Calculated properties

GaIn$_{2}$O$_{6}$Sc [R3, rhombohedral] / DFT-PBE / ΔH$_{f}$ -2.08 eV per atom
InAlPAs [P3m1], -1.6% biaxial strain in the (0001) plane / DFT-r2SCAN / calculated minimum direct band gap 1.093 eV
GeO$_{7}$Sc$_{2}$Si [Cm, monoclinic] / DFT-PBE / mean atomic volume 12.3 A^3/atom
Ge$_{2}$HfO$_{8}$Zr [I$\bar{4}$m2, tetragonal] / DFT-PBEsol / effective mass of electrons 0.49 mₑ
ordered In$_{0.4}$Ga$_{0.6}$N [R3m, rhombohedral] / PET-MAD-S 1.6 (machine-learned potential) / ΔH$_{f}$ -0.37 eV per atom
Cs$_{4}$FP [Pmn2$_{1}$, orthorhombic] / MACE-MPA-0 (machine-learned potential) (remark: doubtful: it relaxed to a cell whose proportions differ from the given one's by over 8%) / mean atomic volume 49.7 A^3/atom
Al5BN3As3 [Cm], at 3 GPa / PET-OMat-S (machine-learned potential) / mean atomic volume 14.5 A^3/atom
Pb$_{4}$S$_{4}$SeSn [R3m, rhombohedral] / DFT (LDA) / mean atomic volume 24.7 A^3/atom
Si (silicon) [C2/m, monoclinic], (001)-plane biaxial strain: -0.8% / DFT-PBE / lowest zone-center optical phonon frequency (negative if imaginary) 84.45 cm^-1
Ge$_{2}$SnSr [P4/mmm, tetragonal], at 0.5 gigapascals / DFT-PBE (remark: doubtful) / density of states N(E) averaged over approximately E$_{F}$ ± 0.2 eV 0.511 states/eV per atom / Fermi velocity averaged over the Fermi surface 5.511 10⁵ m/s
As$_{2}$SeTe$_{2}$ [R3m, rhombohedral] / GW (G0W0@PBE) (remark: doubtful) / calculated band gap E$_{g}$ 0.27 eV; vs measured: As2SeTe2 (amorphous): optical gap 0.83 eV (298 K, glass; edge at 15% transmission, 0.178 cm thick (absorption about 8 cm-1), optical transmission)
BiIn$_{3}$Ni$_{8}$ [P$\bar{6}$m2, hexagonal], at 3 gigapascals / DFT-PBE / mean atomic volume 14.2 A^3/atom
InPPt$_{2}$Y [P4/nmm, tetragonal] / DFT (LDA) / density of states N(E) averaged over approximately E$_{F}$ ± 0.2 eV 0.653 states/eV per atom
Pb6SnSe7 [I4/mmm] / DFT-r2SCAN / effective mass of electrons 0.15 mₑ
CoNiRuSi$_{6}$ [I4mm, tetragonal], at 4.5 gigapascals / DFT-r2SCAN / mean atomic volume 13.1 A^3/atom
rhombohedral bismuth / PET-OMAD-S (machine-learned potential) / mean atomic volume 34.4 A^3/atom; vs measured: volume 34.99 Å³/atom (4 K, diffraction)
Sn$_{3}$N$_{4}$ (tin nitride) [P31c, trigonal] / PET-OMAD-S (machine-learned potential) / bulk modulus B 127 GPa; vs measured: Sn3N4 (Fd-3m): bulk modulus 158 GPa (powder, high-pressure X-ray diffraction in argon)
Ag$_{2}$Cd [I4/mmm, tetragonal], (001)-plane biaxial strain: +0.75% / DFT-r2SCAN / density of states N(E) averaged over approximately E$_{F}$ ± 0.2 eV 0.274 states/eV per atom
ordered Sn$_{0.2}$Si$_{0.3}$Ge$_{0.5}$ [I$\bar{4}$m2, tetragonal] / GFN1-xTB (tight binding) / bulk modulus B 72 GPa
AlAsGaN [Pmm2, orthorhombic], uniaxial [001] strain of -3% / DFT-PBEsol / density of states N(E) averaged over approximately E$_{F}$ ± 0.2 eV 0.122 states/eV per atom / strain energy 2.989 meV atom⁻¹ / stress along the uniaxial loading direction (positive for tension) -2.009 GPa
O$_{3}$SbSc [R$\bar{3}$, rhombohedral] / MS2 / calculated minimum direct band gap 3.090 eV
BiSbTe$_{3}$, 2D sheet, +3% in-plane biaxial strain / PBEsol+D3 / calculated band gap E$_{g}$ 0.47 eV
InGa3N4 [Amm2] / DFT-PBE / ΔH$_{f}$ -0.24 eV per atom
Ru4HfTiSi4 [P4/mmm] / PET-OMat-S (machine-learned potential) / bulk modulus B 188 GPa